First-principles data

Measurements on CdCO3 (R-3c) at ambient pressure find a refractive index of 1.605 (at 589 nm, along c, tabulated mineral optical data). According to HSE06+BSE, otavite (CdCO3) (at 1.5 GPa) has a binding energy of the lowest direct exciton of 0.945 eV and a refractive index at 589 nm with excitons of 1.912.
According to HSE06+BSE, LuSi2TaO8 [I-4m2] (on the lattice of LaSi2TaO8) (remark: doubtful) has a binding energy of the lowest direct exciton of 0.793 eV, an energy of the lowest bright exciton of 4.017 eV and a refractive index at 589 nm with excitons of 2.078.
According to HSE06+BSE, alpha-Zn2V2O7 has a binding energy of the lowest direct exciton of 1.143 eV, an energy of the lowest bright exciton of 2.993 eV and a refractive index at 589 nm with excitons of 2.185.
At the HSE06+BSE level, K3MoO3F3 [R3] shows a binding energy of the lowest direct exciton of 3.479 eV and an energy of the lowest bright exciton of 3.619 eV.
According to HSE06+BSE, CsPbInCl6 [P312] (-2.4% uniaxial strain along [11-20]) has a binding energy of the lowest direct exciton of 1.364 eV, an energy of the lowest bright exciton of 3.410 eV and a refractive index at 589 nm with excitons of 1.915.
According to HSE06+BSE, HgGeF6 [R-3] has a binding energy of the lowest direct exciton of 1.359 eV and a refractive index at 589 nm with excitons of 1.665.
Experiment gives unstrained AlAsO4 (trigonal, P3121) a refractive index of 1.596 (at 589.6 nm). According to HSE06+BSE, alpha-AlAsO4 (-0.75% biaxial strain in the (0001) plane) has a binding energy of the lowest direct exciton of 1.490 eV, an energy of the lowest bright exciton of 5.358 eV and a refractive index at 589 nm with excitons of 1.665.
In experiments on Y2Si2O7 (phase not stated), the refractive index is 1.744 (at 589 nm, greatest principal value). According to HSE06+BSE, β-Y2Si2O7 [C2/m] has a binding energy of the lowest direct exciton of 0.677 eV and a refractive index at 589 nm with excitons of 1.821.
According to HSE06+BSE, RbLiSnCl6 [P312] (+1.6% biaxial strain in the (0001) plane, other dimensions held) has a binding energy of the lowest direct exciton of 2.078 eV and an energy of the lowest bright exciton of 2.977 eV.
According to G0W0+BSE, GeTiO4 [Cc] (+1% biaxial strain in the (100) plane) has a binding energy of the lowest direct exciton of 2.097 eV and a refractive index at 589 nm with excitons of 1.710.
According to G0W0+BSE, SbNO [Cc] has a binding energy of the lowest direct exciton of 0.730 eV, an energy of the lowest bright exciton of 2.672 eV and a refractive index at 589 nm with excitons of 2.233.
According to HSE06+BSE, La2InFeO6 [R-3] (remark: not the ground state; doubtful) has a binding energy of the lowest direct exciton of 0.937 eV, an energy of the lowest bright exciton of 3.758 eV and a refractive index at 589 nm with excitons of 2.148.